Q: What does PBE+D3(BJ) give for trigonal Se in P3221 (-1.5% uniaxial strain along [11-20])?
A: The lattice constant a is 4.057 Å, the lattice constant c is 5.151 Å, the density is 5.411 g/cm³, the mean distance to the nearest neighbour is 2.446 Å, the shortest distance from Se to its first shell of neighbours is 2.445 Å and the longest distance from Se to its first shell of neighbours is 2.449 Å.
Experiment gives unstrained Se (gray (metallic), hexagonal, P3121) a density of 4.81 g/cm³ (293 K). Experiment gives unstrained Se (hexagonal A8, P3121) a = 4.366, c = 4.954 Å.

Q: What does HSE06@PBE give for a two-dimensional crystal of Sb2Te3 (antimony telluride)?
A: The ionization energy is 5.15 eV.

Task: estimate the PBEsol result for tetragonal FeCoNiAl in P4mm (+1.5% shear strain between [100] and [001]).
Answer: mean distance to the nearest neighbour 2.419 Å, shortest distance from Ni to its first shell of neighbours 2.444 Å and longest distance from Ni to its first shell of neighbours 2.867 Å

Q: What does rVV10 give for tetragonal HfZrO4 (HZO) in I4_1/a (+3% biaxial strain in the (001) plane) (remark: doubtful)?
A: The hole mass (harmonic mean over directions) is 1.384 m_e.

Q: What does PET-MAD-S 1.6+D3(BJ) (machine-learned potential) give for trigonal Ag2LiCl2Br in P3m1 (-1.5% biaxial strain in the (0001) plane)?
A: The energy relative to the unstrained cell is 1.356 meV/atom and the mean in-plane stress, positive in tension is -0.743 GPa.

Q: What does PET-OMat-S (machine-learned potential) give for CsCl-type calcium telluride?
A: The volume is 30.3 Å³ per atom.
In experiments on CaTe (Fm-3m), the volume is 31.93 Å³/atom (diffraction).

Task: estimate the r2SCAN result for cubic La3Au3As4 in I-43d.
Answer: density 9.133 g/cm³, mean distance to the nearest neighbour 2.825 Å, lattice constant a 9.833 Å and mean distance from the Au site to its 8 nearest neighbours 2.878 Å

Q: What does MACE-MPA-0 (machine-learned potential) give for zinc-blende gallium arsenide (+2% uniaxial strain along [111]) (remark: without LO-TO splitting)?
A: The highest zone-center phonon is 245 cm⁻¹.
Experimentally, unstrained GaAs (F-43m) has a highest zone-centre phonon of 267.5 cm⁻¹ (zone-centre TO phonon).

Q: What does PBEsol give for willemite-II Si3N4 in I-43d?
A: The shear modulus (Hill average) is 146.3 GPa, the Young's modulus (Hill average) is 369.8 GPa and the energy relative to the P63/m structure is 83.98 meV/atom.
In the lab, Si3N4 (phase not stated) shows a shear modulus of 120 GPa (ceramic, hot-pressed, porosity below 0.1%). In the lab, Si3N4 (β (hexagonal), P63/m) shows a Young's modulus of 290 GPa.

Task: estimate the GFN1-xTB (tight binding) result for tetragonal CSi5 in I-4m2.
Answer: bulk modulus 114 GPa

Task: estimate the PET-OMAD-S+D3(BJ) (machine-learned potential) result for Al4SbAs3 in P-43m (-0.75% biaxial strain in the (001) plane).
Answer: lowest optical phonon at the zone centre (negative if imaginary) 68.80 cm⁻¹

Task: estimate the HSE06 result for tetragonal K2IBr in P4/mmm.
Answer: theoretical smallest direct gap 4.394 eV

Task: estimate the PBEsol result for orthorhombic Ge3Si5 in Amm2.
Answer: formation energy 0.01 eV per atom

Q: What does HSE06@PBE give for a sheet of InSe (-1.5% biaxial strain in its plane)?
A: The theoretical smallest direct gap is 2.363 eV.

Q: What does PBEsol give for tetragonal ZrTi2N3 in I4/mmm?
A: The volume is 10.3 Å³ per atom.

Q: What does r2SCAN+rVV10 give for monoclinic lanthanum tantalate (remark: doubtful: it includes the strain energy of another functional's geometry)?
A: The formation energy is -3.61 eV per atom.

Task: estimate the PBEsol result for sodium sulfate-V (+3% biaxial strain in the (001) plane).
Answer: volume 13.3 Å³ per atom
When unstrained Na2SO4 (Fddd) is measured, the volume is 12.67 Å³/atom (diffraction).

Task: estimate the HSE06@PBE result for trigonal MgCdZn2O4 in P3m1 (-1.5% biaxial strain in the (0001) plane).
Answer: theoretical smallest direct gap 1.807 eV

Q: What does PBEsol give for orthorhombic W3Mo2 in Fmmm?
A: The density of states within about 0.2 eV of the Fermi level is 0.536 states/eV per atom.

Q: What does PBE+D3(BJ) give for hexagonal ReMoS4 in P-6m2?
A: The density of states within about 0.2 eV of the Fermi level is 0.575 states/eV per atom.

Task: estimate the PBEsol result for rhombohedral LaSc2RuO6 in R3.
Answer: bulk modulus 159 GPa

Task: estimate the LDA result for Ta3VO10 in Pm (at 12 GPa).
Answer: lattice constant a 6.229 Å, lattice constant b 3.587 Å, lattice constant c 7.378 Å, density 7.643 g/cm³, mean distance to the nearest neighbour 1.844 Å and shortest distance from V to its first shell of neighbours 1.671 Å

Q: What does PBE give for tetragonal TaCo2Al in P4/mmm?
A: The elastic constant C13 is 147.7 GPa, the elastic constant C33 is 305.2 GPa, the elastic constant C44 is 117.0 GPa, the Poisson's ratio (Hill average) is 0.299, the longitudinal speed of sound in a polycrystal is 5.561 km/s and the transverse speed of sound in a polycrystal is 2.979 km/s.

Task: estimate the PBE result for monoclinic CdTiSi2O7 in C2 (remark: doubtful).
Answer: hole mass (harmonic mean over directions) 3.031 m_e